* tetragonal AlTi2BiO6 in #107: PBEsol (remark: doubtful) volume 13 Å³/atom
* cubic Co8Fe4Si3Ge in #221: PBEsol volume 11 Å³/atom
* triclinic C4N5Se3 in #2, under biaxial strain of +2% in the (001) plane: r²SCAN+rVV10 volume 15 Å³/atom
* orthorhombic Ag3CuRu2 in #38: SevenNet-l3i5 (machine-learned potential) volume 16 Å³/atom
* orthorhombic SO2 in #41: PET-OMat-S+D3(BJ) (machine-learned potential) volume 18 Å³/atom [experimental value: volume = 18.45 Å³/atom (143 K, diffraction)]
* monoclinic FeSO4 in #15: PBEsol volume 14 Å³/atom [experimental value: FeSO4 (Pnma): volume = 11.81 Å³/atom (293 K, diffraction)]
* tetragonal CaCu4As2 in #136: r²SCAN volume 16 Å³/atom
* tetragonal Na2TlPO4 in #121: HSE06 volume 15 Å³/atom
* hexagonal NbS2 in #186: BEEF-vdW volume 21 Å³/atom
* NaBa2O6At in Fm-3m, -1.2% uniaxial strain along [001]: PBEsol volume 15 Å³/atom
* Sc4BiSe3 in Pmmm: r²SCAN volume 22 Å³/atom
* rhombohedral LaY4 in #166: PET-OMat-S (machine-learned potential) volume 33 Å³/atom
* rhombohedral Sb4Se3 in #166: r²SCAN+D3(BJ) volume 28 Å³/atom
* tetragonal SrInAlS4 in #125: r²SCAN+D3(BJ)-ATM volume 25 Å³/atom
* orthorhombic CrNi3 in #59: PET-OMat-S (machine-learned potential) volume 11 Å³/atom
* orthorhombic Hf4InSn in #65: PET-MAD-S 1.6 (machine-learned potential) volume 22 Å³/atom
* tetragonal CuRuAl2 in #123: PET-OMat-S (machine-learned potential) volume 13 Å³/atom
* trigonal Cd3Hg2ZnTe6 in #156, under biaxial strain of +2.4% in the (0001) plane: PET-OMat-S+D3(BJ) (machine-learned potential) volume 35 Å³/atom
* Sc5CuSe6S2 in R3m: CHGNet 0.3.0+D3(BJ) (machine-learned potential) volume 23 Å³/atom
* monoclinic C20H28Br2O4 in #14, at a pressure of 4 GPa: optB88-vdW volume 8 Å³/atom [experimental value: C20H28Br2O4 (P21/c) at ambient pressure: volume = 9.72 Å³/atom (100 K, diffraction)]
* rhombohedral V4TiC5 in #166, at a pressure of 6 GPa: PET-MAD-S 1.6 (machine-learned potential) volume 9 Å³/atom
* rhombohedral Bi2Te3 in #166, [0001] axis strained uniaxially by +1.6%: HSE06+D3 volume 35 Å³/atom [experimental value: unstrained Bi2Te3 (R-3m): volume = 33.95 Å³/atom (diffraction)]
* monoclinic Ag2SbF8 in #12: LDA volume 13 Å³/atom
* monoclinic MgVO2 in #12: HSE06 volume 10 Å³/atom